According to r²SCAN, the (11-20) surface of La₂Ni₂GeSi in P-6m2 (4.1 Å film) has a work function of 3.59 eV.
According to GGA-PBEsol, the (100) surface of TiPt₃ in I4/mmm (9.7 Å film) has a work function of 4.82 eV. As measured, TiPt3 (Pm-3m) has a work function of 5.02 eV (single crystal, (111) face, ultraviolet photoelectron spectroscopy).
According to r2SCAN+D3(BJ)-ATM, the (010) surface of WAg in Cmme (8.9 Å film) has a work function of 4.64 eV.
According to r²SCAN, the (10-10) surface of Pd₂AgSn₂ in P-3m1 (11.8 Å film) has a work function of 4.57 eV.
At the r2SCAN+rVV10 level, the (110) surface of MoCoGe₄ in Pmc2₁ (9.5 Å film) shows a work function of 4.83 eV.
According to HSEsol+SOC, the (110) surface of SrCa₃Ge₂ in Pmc2₁ (4.3 Å film) (remark: doubtful: the k-mesh, or the interpolation on it, may be too coarse) has a work function of 2.62 eV.
According to r²SCAN, the (001) surface of UMn4P2 in P42/mnm (7.1 Å film) (remark: doubtful) has a work function of 3.85 eV.
At the HSE level, the (10-10) surface of Y₂ZrN₃ in P-3m1 (8.7 Å film) shows a work function of 3.57 eV.
At the r2SCAN+D4 level, the (10-10) surface of Ca₂Mg₃Ag in P6₃/mmc (15.8 Å film) shows a work function of 3.15 eV.
According to r²SCAN, the (11-20) surface of CoCu₃In₆ in P3m1 (6.7 Å film) has a work function of 4.41 eV.
At the HSE12s+SOC level, a (100) slab of PtTe₅ (about 10 Å thick, with S for the outermost Te) shows a work function of 5.98 eV.
According to HSEsol, the (110) surface of Mn₂Fe₃Pt₂Ni₃ in P4mm (5.5 Å film) (remark: not the ground state) has a work function of 4.56 eV.
At the HSE level, the (0001) surface of Sc₄Co₂Cu in R-3m (21.1 Å film) shows a work function of 2.85 eV.
According to r2SCAN+SOC, the (010) surface of Ag₃SeF₂ in Immm (5.2 Å film) (remark: doubtful) has a work function of 5.33 eV.
According to r2SCAN-L, the (001) surface of Mg₃Pd₃Ga₂ in Cmcm (19.6 Å film) has a work function of 4.30 eV.
At the r²SCAN level, the (010) surface of Y2Rh2Zn in Immm (8.7 Å film) shows a work function of 3.44 eV.